DFT results

* Zr<sub>2</sub>Be<sub>2</sub>SiB (space group Pmmm), spin-restricted: DFT-r2SCAN ΔH<sub>f</sub> -0.7 eV/atom
* γ-TiCu (space group P4/nmm): DFT-PBEsol ΔH<sub>f</sub> -0.1 eV/atom [observed: formation enthalpy -22.25 kJ/mol (calorimetry)]
* Ti<sub>2</sub>NbCu (space group Fm-3m): DFT-r2SCAN mean atomic volume 16 Å3/atom
* ThAg<sub>2</sub> (space group P6/mmm): DFT-r2SCAN phonon contribution to the resistivity at T = 300 K along the best-conducting axis 19.50 μΩ cm, ρ<sub>max</sub>/ρ<sub>min</sub> over crystal directions 1.09, ρ<sub>ph</sub>(77 K) from Ziman's formula with r2SCAN 4.45 μΩ cm, temperature coefficient of the phonon-limited resistivity at 300 K in r2SCAN 0.34 % per K, Drude mean free time of electrons at 300 K from the r2SCAN functional 14.7 fs, ħω_p (r²SCAN) 4.02 eV